{"compound": "BiNbO4", "space_group": "Cmmm", "method": "r²SCAN", "calculated direct gap Eg,dir [eV]": 1.571, "measured": "BiNbO4 (P-1): optical gap = 3.36 eV (at an unstated temperature, by diffuse reflectance, on a polycrystal)"}
{"compound": "Cd3SeTe2", "space_group": "Imm2", "system": "+1.5% biaxial strain in (010), no Poisson relaxation", "method": "GGA-PBEsol", "calculated direct gap Eg,dir [eV]": 0.454}